DFT results

Formula; Symmetry; measured; Theory; Optical birefringence; Optical index n
Cd₂ZnSe₂S; Cmc2₁, orthorhombic; -; HSEsol, of the electrons alone, at long wavelengths; 0.017; 2.413
Gd₂CuTiO₆; Pmc2₁, orthorhombic; -; HSE06, on the structure from r²SCAN+U, of the electrons alone, at long wavelengths; 0.113; 2.047
MgGa2SiAs4; I-42m; -; HSEsol, of the electrons alone, at long wavelengths; 0.036; 3.140
Na₃PO₄ (tribasic sodium phosphate); P4̄3n, cubic; Na3PO4 (P-421c): refractive index 1.499 (at 589 nm, middle principal value); r²SCAN, of the electrons alone, at long wavelengths; 0.000; 1.504
8H-carborundum; P6₃mc, hexagonal; "SiC (8-layer polytype, P63mc): size of the birefringence 0.0377 (doped, at 584 nm, interference fringes in a prism); SiC (phase not stated): refractive index 2.57 (at 2000 nm, 298 K)"; r²SCAN, of the electrons alone, at long wavelengths; 0.031; 2.568
AuSiAs; R3m, rhombohedral; -; HSE06+D3, of the electrons alone, at long wavelengths; 0.195; 3.310
BaSr₇Ti₈O₂₄; Pm3̄m, cubic; -; r²SCANh, of the electrons alone, at long wavelengths; 0.000; 2.298
CsLu₄Ga₃Sn₂O₁₅; P3, trigonal; -; r²SCANh, of the electrons alone, at long wavelengths; 0.170; 1.790
CaTiSiF2; P3m1; -; r²SCAN, of the electrons alone, at long wavelengths; 2.243; 3.841
KBa5Hf5NbO18; Pmmm; -; r²SCAN, of the electrons alone, at long wavelengths; 0.006; 2.103
As₂Te₂S; R3̄m, rhombohedral; -; HSE06+D3, of the electrons alone, at long wavelengths; 1.513; 5.687
BaLaScZrO6; Pmc21; -; r²SCAN, of the electrons alone, at long wavelengths; 0.026; 2.137
ScC6As; P63mc; -; r²SCAN, of the electrons alone, at long wavelengths; 0.122; 1.998
VO₂F (vanadium dioxide fluoride); Cc, monoclinic; -; r²SCAN, of the electrons alone, at long wavelengths; 0.488; 2.035
monoclinic iron orthoniobate; P2/c, monoclinic; -; HSE06, on the structure from r²SCAN+U, of the electrons alone, at long wavelengths; 0.152; 2.368
ZnSiO₃ (zinc metasilicate); Pbca, orthorhombic; ZnSiO3 (amorphous): refractive index 1.65 (at 589 nm); r²SCAN, of the electrons alone, at long wavelengths; 0.036; 1.748